First-principles data

Pb5STe2Se2 (Imm2) (+1% uniaxial strain along [010]) was studied in hybrid DFT (HSE06), where its longest distance from Pb to its first shell of neighbours equals 3.233 Å.
Within r²SCAN+rVV10, Os4Ni5 (I4/mmm) is found to have a volume of 12.1 Å³/atom.
SnHg3S4 (No. 215) (biaxial ε∥ = +2%, (001) plane) was studied in v2-sregTM (remark: doubtful), where its hole mass (harmonic mean over directions) equals 1.164 m_e.
Within DFT (r2SCAN), Co6BSn2 (No. 189) (remark: doubtful) is found to have a volume of 12.7 Å³/atom.
Hg8SSe7 (No. 156) (in the unit cell of Cd8SSe7) was studied in DFT-PBEsol, where its calculated band gap equals 0.00 eV.
ZrSnS2Se2 (No. 156) ((0001) biaxial strain, ε∥ = +2.4%, ε⊥ = 0) was studied in HSE06@PBE, where its calculated smallest direct gap equals 2.111 eV.
Within DFT (r2SCAN), Pd2AuTl (No. 225) is found to have a volume of 17.4 Å³/atom.
Mg4Hg3Se3Te4 (No. 160) was studied in PET-OMAD-S (machine-learned potential), where its elastic constant C44 equals 9.31 GPa, its Poisson's ratio (Hill average) equals 0.377, its longitudinal speed of sound in a polycrystal equals 3.134 km/s, its transverse speed of sound in a polycrystal equals 1.393 km/s and its elastic Debye temperature equals 149.2 K.
2H-barium nickelate (No. 194) was studied in DFT (r2SCAN), where its volume equals 13.2 Å³/atom. Experiment gives it a volume of 13.20 Å³/atom (diffraction).
Within r²SCAN+D3(BJ), C4H12Si (No. 62) (at 4 GPa) is found to have a volume of 7.1 Å³/atom.
Within WC, AuAg2Sn3 (No. 194) is found to have a density of states within about 0.4 eV of the Fermi level of 0.361 states/eV per atom.
AmO2 (P42/mnm) was studied in WC (remark: doubtful), where its density of states within about 0.2 eV of the Fermi level equals 0.731 states/eV per atom and its spin polarisation near the Fermi level equals 100 %.
TaTiNb5Pd (No. 71) was studied in DFT (r2SCAN), where its lattice constant a equals 6.477 Å, its lattice constant b equals 6.510 Å, its lattice constant c equals 6.573 Å, its density equals 9.584 g/cm³, its mean distance to the nearest neighbour equals 2.823 Å and its shortest distance from Pd to its first shell of neighbours equals 2.823 Å.
Within MS2, an isolated sheet of Au2BrI (remark: doubtful) is found to have an ionization energy of 6.11 eV.
Ti2Ag3Al3 (No. 47) (in the unit cell of Ti2Zn3Al3) was studied in DFT (r2SCAN), where its density of states within about 0.2 eV of the Fermi level equals 0.653 states/eV per atom.
Within DFT-PBEsol, ScZr2Rh4Zn (No. 166) is found to have a volume of 16.0 Å³/atom.